Calculated properties

crystal & symmetry & case & theory & result & measured \\
\hline
Na2ZnGeS3Te & Cm & - & DFT (r2SCAN) & calculated Eg^dir 1.253 eV & - \\
GaAl2N3 (gallium aluminum nitride) & Imm2 & - & M11 & calculated Eg^dir 9.977 eV & GaAl2N3 (alloy, P63mc): band gap = 4.87 eV (film, optical transmittance and reflectance) \\
Cs3KLi4O4 (cesium potassium lithium oxide) & P1 & - & HSE12s & calculated Eg^dir 2.934 eV & - \\
CsNaPbF6 & P312 & - & CAM-B3LYP & calculated Eg^dir 8.946 eV & - \\
RbNa2F3 & Immm & - & DFT (r2SCAN) & calculated Eg^dir 6.390 eV & - \\
AlVO4 (aluminum vanadium oxide) & F-43m & at 6 GPa & LDA+U & calculated Eg^dir 3.881 eV & - \\
Cs2Ge2BrCl5 & Cm & - & r2SCANh+SOC & calculated Eg^dir 3.748 eV & - \\
CNH6F & R3m & +1.5% biaxial strain in the (0001) plane & TM & calculated Eg^dir 6.394 eV & - \\
rhombohedral WS2 & - & +3.6% uniaxial strain along [11-20] & DSH & calculated Eg^dir 2.157 eV & unstrained WS2 (3R, R3m): smallest direct gap = 2.06 eV (77 K, A exciton transition energy, exciton binding not added) \\
chalcopyrite InCuS2 & - & +1% biaxial strain in the (001) plane & N12-SX & calculated Eg^dir 1.321 eV; strain energy per atom 0.873 meV/atom; average in-plane normal stress (+ tensile, − compressive) 0.768 GPa & unstrained InCuS2 (chalcopyrite, I-42d): band gap = 1.55 eV (direct) \\
Li3PO4 & P-3m1 & - & DFT (LDA) & calculated Eg^dir 5.568 eV & Li3PO4 (γ, Pnma): band gap = 8.0 eV (single crystal) \\
ordered In0.5Al0.5P & P-4m2 & +3% biaxial strain in the (001) plane, other dimensions held & ωB97X & calculated Eg^dir 6.306 eV & In0.5Al0.5P (alloy, F-43m): smallest direct gap = 2.69 eV (film, 5 K) \\
ZnSr2O2I2 & C2/m & - & PBEsol+D3(BJ) & calculated Eg^dir 3.655 eV & - \\
Cu4TiTe4 (copper titanium telluride) & I-42m & - & TASK & calculated Eg^dir 1.482 eV & - \\
Pb3SeTe2 & C2/c & - & hybrid DFT (HSE06) & calculated Eg^dir 1.027 eV & - \\
CsIn4Br5 (cesium indium bromide) & I4/m & on the lattice of CsIn4I5 & hybrid DFT (HSE06) & calculated Eg^dir 3.165 eV & - \\
Rb2H2Te & C2/c & +0.8% biaxial strain in the (100) plane & DD-RSH-CAM & calculated Eg^dir 5.112 eV & - \\
Zn2Zr3O8 (zinc zirconium oxide) & C2/m & - & r2SCAN+D3(BJ)-ATM & calculated Eg^dir 4.025 eV & - \\
KLi3TiS4 (potassium lithium titanium sulfide) & P-43m & - & DFT-PBEsol & calculated Eg^dir 2.983 eV & - \\
BS & Fmm2 & on the lattice of BSe & r2SCANh & calculated Eg^dir 3.543 eV & - \\
Be2ZnHgS4 (beryllium zinc mercury sulfide) & P-42m & - & rSCAN & calculated Eg^dir 2.406 eV & - \\
K3Ag3Sb2 (potassium silver antimonide) & R-3m & - & DD-RSH-CAM & calculated Eg^dir 1.981 eV & - \\
ordered TlI0.5Cl0.5 & Amm2 & - & rVV10 & calculated Eg^dir 1.529 eV & - \\
Sr2PbO4 & P21/m & - & r2SCAN+rVV10 & calculated Eg^dir 2.015 eV & Sr2PbO4 (orthorhombic Pbam): band gap = 1.75 eV (powder, 300 K, UV-Vis diffuse reflectance) \\